Simulation summary

[r2SCAN] palmierite-type Ba3Nb2O8 in R-3m, at 4.5 GPa: average volume per atom = 16.5 Å^3/atom [experiment: Ba3Nb2O8 (R-3m) at ambient pressure: volume 17.29 Å³/atom (diffraction)]
[r²SCAN+rVV10] Cu5Ta in C2/m: formation enthalpy = 0.11 eV atom⁻¹